Calculated properties

formula  space group  case  functional  remark  result  experiment
BiSc₂InN₄  P4/mmm  -  DFT (PBEsol)  -  volume per atom 13 Å^3/atom  -
InGa₂AlAs₄  R3m  -3% strain applied along the [0001] axis  PBE+D4  -  strain energy 8.133 meV/atom; uniaxial stress (tension positive) -3.561 GPa  -
Hg₃ZnTe₄  P4̄m2  biaxial ε∥ = +2.4%, (001) plane  DFT (PBEsol)  -  calculated band gap 0.0 eV  -
TaNbW₂Si₈  Cmm2  Cmm2 ordering, 25% unlike pairs  DFT (PBEsol)  -  E_f -0.5 eV/atom  -
WRu₃O₈  Pmmm  biaxial ε∥ = +0.5%, (001) plane  r2SCAN meta-GGA  -  length of lattice vector a 3.085 angstrom; unit-cell edge length b 6.475 angstrom; lattice parameter c 6.489 angstrom; density ρ 7.879 g/cm^3; average nearest-neighbour interatomic distance 1.957 angstrom; minimum distance from Ru to its nearest neighbors 1.958 angstrom  -
rock-salt BaSe  -  -  WC  -  volume per atom 35 Å^3/atom  volume 35.94 Å³/atom (diffraction)
NbW2HfSe8  Pmm2  -  GFN1-xTB (tight binding)  doubtful: it relaxed to a cell whose proportions differ from the given one's by over 8%  volume per atom 20 Å^3/atom  -
MoWSSe3  P3m1  +3% uniaxial strain along [0001], other dimensions held  DFT-LDA  -  calculated band gap 0.9 eV  -
Ag₃Cu₃Sn₂  Pm  biaxial ε∥ = +1.6%, (001) plane  DFT (PBEsol)  -  volume per atom 16 Å^3/atom  -
WS2  P63/mmc  -  PBE+D3(BJ)  -  bulk modulus B 66 GPa  bulk modulus 61 GPa
In₂Te₅  I4/m  +2.25% strain along the [001] axis, no transverse cell relaxation  DFT (PBEsol)  without LO-TO splitting  ω_max(Γ) 183 cm⁻¹  -
GeSi₂N₄  Pm  -  DFT (PBEsol)  -  orientationally averaged effective hole mass (harmonic average) 1.147 m_e  -
CuPt-ordered InGaAs₂  R3m  biaxial ε∥ = +2.4%, (0001) plane  PET-OMat-S (machine-learned potential)  -  lowest ω_opt(Γ) (< 0 if imaginary) 45.23 cm⁻¹  -
HfZrSn₂Te₈  -  free-standing 2D crystal  DFT (PBEsol)  -  N(E) within ~0.2 eV of EF 0.388 states/eV per atom  -
Ta₂Nb₄C₃  C2/m  C2/m ordering, 39% unlike pairs  r2SCAN meta-GGA  -  density ρ 10.13 g/cm^3; average nearest-neighbour interatomic distance 2.193 angstrom; length of lattice vector a 11.31 angstrom; unit-cell edge length b 3.127 angstrom; lattice parameter c 7.349 angstrom; β (conventional cell) 103.9 deg  -
SnSiO₃  Pm3̄m  -  revPBE  -  E_f -1.6 eV/atom  -
Ga₅P₃As₂  R3m  -0.5% strain applied along the [0001] axis  DFT (PBEsol)  -  strain energy 0.288 meV/atom; uniaxial stress (tension positive) -0.748 GPa  -
W₂MoSi₆  C222  biaxial ε∥ = -0.5%, (001) plane  PBE0  -  calculated lowest direct band-gap energy E_dir 1.786 eV  -
In₆Te₂Se₃S  Cm  biaxial ε∥ = -1.5%, (010) plane  PBE+D3(BJ)  -  strain energy 2.323 meV/atom; average in-plane stress (tensile positive) -0.804 GPa  -
hcp Ru  P63/mmc  at 12 GPa  WC  -  calculated band gap 0.0 eV  Ru (hexagonal, P63/mmc) at ambient pressure: band gap 0 eV (a metal, no gap)
wurtzite AlSb  P63mc  +0.5% biaxial strain in the (11-20) plane  WC  -  volume per atom 30 Å^3/atom  unstrained AlSb (F-43m): volume 28.86 Å³/atom (diffraction)
α-SnO  -  -  rVV10  -  elastic stiffness c44 23.56 GPa; Poisson's ratio (Hill) 0.262  -
K₂ClBr  R3̄m  -  DFT (PBE)  -  calculated band gap 4.5 eV  -
NiAl  R-3m  +1.6% biaxial strain in the (0001) plane, other dimensions held  DFT (PBEsol)  -  N(E) within ~0.2 eV of EF 0.412 states/eV per atom; average vF 6.278 10⁵ m/s  -